{"compound": "potassium azide", "space_group": "R-3m", "method": "DD-RSH-CAM", "calculated band gap [eV]": 8.05}
{"compound": "Ir5Ta", "space_group": "Cmmm", "method": "HSE06 hybrid DFT", "calculated band gap [eV]": 0.00}
{"compound": "BIn2P3", "space_group": "I-4m2", "system": "(001)-plane biaxial strain: -1%", "method": "DFT (PBEsol)", "calculated band gap [eV]": 0.16}
{"compound": "ordered Mg0.6Zn0.4O", "space_group": "I4/mmm", "system": "at a pressure of 3 GPa", "method": "GW (G0W0 from PBEsol)", "calculated band gap [eV]": 4.20}
{"compound": "In2O11Si4", "space_group": "P-1", "method": "GW (G0W0 from r2SCAN)", "calculated band gap [eV]": 4.88}
{"compound": "Pd2Si4TaV", "space_group": "P4/mmm", "method": "HSE06 hybrid DFT", "calculated band gap [eV]": 0.00}
{"compound": "ordered PbSe0.75S0.25", "space_group": "Cm", "system": "with the lattice vectors of Sn4Se3S", "method": "HSE06 hybrid DFT", "calculated band gap [eV]": 1.38}
{"compound": "N4RuSr4", "space_group": "C2/c", "method": "HSE06 hybrid DFT", "remark": "doubtful", "calculated band gap [eV]": 0.40}
{"compound": "BHfSTi", "space_group": "P63mc", "method": "HSE06 hybrid DFT", "calculated band gap [eV]": 0.00}
{"compound": "CMo2", "space_group": "P-3m1", "system": "(10-10)-plane biaxial strain: -1.5%", "experimental value": "unstrained CMo2 (hexagonal, L'3 type, P63/mmc): band gap = 0 eV (a metal, no gap)", "method": "DFT (PBEsol)", "calculated band gap [eV]": 0.00}
{"compound": "chalcopyrite magnesium silicon arsenide", "space_group": "I-42d", "experimental value": "band gap = 1.83 eV", "method": "DD-RSH-CAM", "calculated band gap [eV]": 1.86}
{"compound": "Ba4C3F", "space_group": "Pm-3m", "system": "with the lattice vectors of Ba4O3F", "method": "DFT-LDA", "calculated band gap [eV]": 0.00}